rock-salt BaS in Fm-3m | PET-OMat (a learned potential that was trained on PBE), at its own relaxed structure and not DFT's | volume per atom 33.6 Å³ per atom; vs experiment: volume 32.58 Å³/atom (diffraction)
BaGd2ZnO5 in #62 | RPBE | magnetization M 0.00 μB/atom
spessartine garnet Mn3Al2Si3O12 | LAK | a-axis lattice constant 11.663 Å; vs experiment: a = 11.57 Å (cubic)
SmScO3 in #62 | B3LYP | volume per atom 13.0 Å³ per atom; vs experiment: volume 12.70 Å³/atom (diffraction)
dolomite CaMg(CO3)2 in R-3 | revPBE+D3 | ΔH_f -2.14 eV per atom; vs experiment: formation enthalpy -2326.3 kJ/mol (dolomite, 298 K)
B1 NaCl | DFT-r2SCAN | longitudinal sound velocity 4.89 km s⁻¹ | transverse acoustic velocity 2.86 km s⁻¹ | characteristic Debye temperature Θ 336 K; vs experiment: longitudinal speed of sound 4.6 km/s (halite), transverse speed of sound 2.7 km/s (298 K), Debye temperature 308 K (calorimetric)
K2B4O7 in P-1 | r2SCAN+D4 | volume per atom 11.8 Å³ per atom; vs experiment: volume 11.92 Å³/atom (diffraction)
URu2Si2 in #139 | MS2 | a-axis lattice constant 4.124 Å | unit cell dimension c 9.458 Å; vs experiment: a = 4.142, c = 9.559 Å (diffraction)